AlCu (R-3m); AM05; density of states within about 0.2 eV of the Fermi level: 0.335 states/eV per atom; mean Fermi velocity: 9.266 10⁵ m/s
GaAl2P3 (P3m1); LDA; static dielectric constant: 11
ordered Ba0.5Sr0.5HfO3 (Fm-3m); PBEsol; bulk modulus: 175 GPa
Ag3Zn3AlSn (Pm); LDA; calculated band gap: 0.0 eV
HgMnSSe (Cm), +4.5% biaxial strain in the (001) plane; PBEsol; lattice constant a: 7.304 Å; lattice constant b: 4.316 Å; lattice constant c: 6.471 Å; density: 5.968 g/cm³; mean distance to the nearest neighbour: 2.454 Å; shortest distance from Mn to its first shell of neighbours: 2.355 Å
ordered InAs0.5Sb0.5 (P-4m2); rSCAN; volume: 32 Å³/atom
ordered NbAs0.25P0.75 (Cc), Cc order with 38% unlike pairs; PET-MAD-S 1.6 (machine-learned potential); formation energy: -1.0 eV/atom
ordered MoSSe0.25Te0.75 (P3m1), -1% biaxial strain in the (0001) plane; rev-vdW-DF2; lattice constant a: 3.287 Å; lattice constant c: 26.25 Å; density: 6.585 g/cm³; mean distance to the nearest neighbour: 2.504 Å; shortest distance from S to its first shell of neighbours: 2.415 Å; longest distance from S to its first shell of neighbours: 2.428 Å
Pb3HfTi2O9 (Pmm2); SevenNet-l3i5 (machine-learned potential); formation energy: -2.4 eV/atom
HfSn3Se8 (P-4m2), at 8 GPa; PBE+D3(BJ); lattice constant a: 4.404 Å; lattice constant c: 14.20 Å; density: 7.033 g/cm³; mean distance to the nearest neighbour: 2.585 Å; shortest distance from Se to its first shell of neighbours: 2.537 Å; longest distance from Se to its first shell of neighbours: 2.619 Å
wurtzite SnC, +1.5% biaxial strain in the (0001) plane, other dimensions held; PET-MAD-S 1.6 (machine-learned potential); energy relative to the unstrained cell: 7.689 meV/atom; mean in-plane stress, positive in tension: 4.937 GPa
BiFeO3 (R3c), +1% biaxial strain in the (0001) plane; PBEsol (remark: not the ground state); volume: 12 Å³/atom; vs measured: unstrained BiFeO3 (R3c): volume 12.48 Å³/atom (diffraction)
CoNiSi4 (R-3m), -1.6% uniaxial strain along [0001]; PBE; volume: 13 Å³/atom
Sr3CdF8 (Pm-3m), on the lattice of Ca3CdF8; PBE; static dielectric constant: 6
Sn3SSe2 (P-3m1); PBE; density: 5.655 g/cm³; mean distance to the nearest neighbour: 2.977 Å; lattice constant a: 4.229 Å; lattice constant c: 10.35 Å; mean distance from the Sn site to its 6 nearest neighbours: 2.990 Å
Na4GdSn6 (P6_3/mmc); PBE+U; lattice constant a: 10.24 Å; lattice constant c: 7.006 Å